Formula  Symmetry  System  measured  Theory  Remark  Result
ScAl5N6  P3m1  -  -  DFT-LDA  doubtful: it includes the strain energy of another functional's geometry  formation energy -1.92 eV/atom
R8 silicon  No. 148  -  Si (Fd-3m): volume 20.02 Å³/atom (diffraction)  PET-MAD-S 1.6 (machine-learned potential)  -  volume 18.2 Å³/atom
ordered Zr0.5Ti0.5O2  No. 65  (100) in-plane biaxial strain of +1.6%, no out-of-plane cell relaxation  -  DFT-LDA  -  energy relative to the unstrained cell 10.66 meV/atom; mean in-plane stress, positive in tension 9.149 GPa
gallium nitride  -  -1% (0001) biaxial strain  -  GFN1-xTB (tight binding)  -  energy relative to the unstrained cell 1.775 meV/atom; mean in-plane stress, positive in tension -2.224 GPa
Y2Sc2AlIn3N8  No. 3  uniaxially strained by +0.75% along [001]  -  GGA-PBE  -  longest distance from Sc to its first shell of neighbours 2.346 Å; mean transverse strain -0.172 %
half-Heusler titanium cobalt antimonide  -  6 GPa  -  MACE-MPA-0 (machine-learned potential)  -  volume 16.4 Å³/atom
CoRuGeSi  No. 99  -  -  PET-OMat-S (machine-learned potential)  -  formation energy -0.19 eV/atom
beta-TaNO  -  -  volume 10.66 Å³/atom (diffraction)  r²SCAN  -  volume 10.7 Å³/atom
GePb4C  No. 8  -  -  GGA-PBEsol  -  volume 28.6 Å³/atom
hexagonal lutetium manganite  No. 185  -  ordered moment 3.7 μB (hexagonal, for Mn, 4.2 K)  PBE+U  -  largest spin moment on one atom 3.840 μB
CaBi2SnO6  R-3  -0.75% biaxial strain in the (0001) plane  -  AM05  -  energy relative to the unstrained cell 1.317 meV/atom; mean in-plane stress, positive in tension -1.632 GPa
Rb3TaO8  No. 121  -  -  HSE06@PBE  -  calculated band gap 5.58 eV
ordered EuGa0.5Al1.5  No. 166  -2.25% (0001) biaxial strain  -  r²SCAN  doubtful  density of states within about 0.2 eV of the Fermi level 1.040 states/eV per atom; spin polarisation near the Fermi level 63.49 %
AlBP2  No. 187  -  -  PBE+D3  -  calculated smallest direct gap 0.324 eV
ordered CdSe0.25Te0.75  No. 156  +1% (0001) biaxial strain  -  GGA-PBE  -  energy relative to the unstrained cell 1.148 meV/atom; mean in-plane stress, positive in tension 0.645 GPa
In2SbCl  No. 31  uniaxial strain ∥ [010]: +2%, transverse dimensions constant  -  PET-OMat-S (machine-learned potential)  without LO-TO splitting  highest zone-center phonon 194 cm-1
Ni3Sn  No. 225  -  -  GGA-PBE  without LO-TO splitting  highest zone-center phonon 221 cm-1
TaRu11  R32  -  -  PBEsol+SOC  -  density of states within about 0.4 eV of the Fermi level 0.941 states/eV per atom
WMoS2Se2  No. 8  +1% (100) biaxial strain  -  DFT-LDA  -  energy relative to the unstrained cell 3.011 meV/atom; mean in-plane stress, positive in tension 2.553 GPa
ZrCr4P2  P42/mnm  -  -  GGA-PBE  -  volume 12.9 Å³/atom
Cu2InAlO4  No. 166  -  -  GGA-PBEsol  -  formation energy -1.55 eV/atom
ordered AlAs0.75Sb0.25  No. 8  +1% (010) biaxial strain  -  r²SCAN+D3(BJ)  doubtful  electron effective mass 0.13 m_e
BaCd2P2  P-3m1  -0.8% biaxial strain in the (0001) plane  -  GGA-PBE  -  strain normal to the (0001) plane 0.511 %
CaHfAg2Sn4  No. 123  uniaxially strained by -1% along [110]  -  GGA-PBEsol  -  mean transverse strain 0.271 %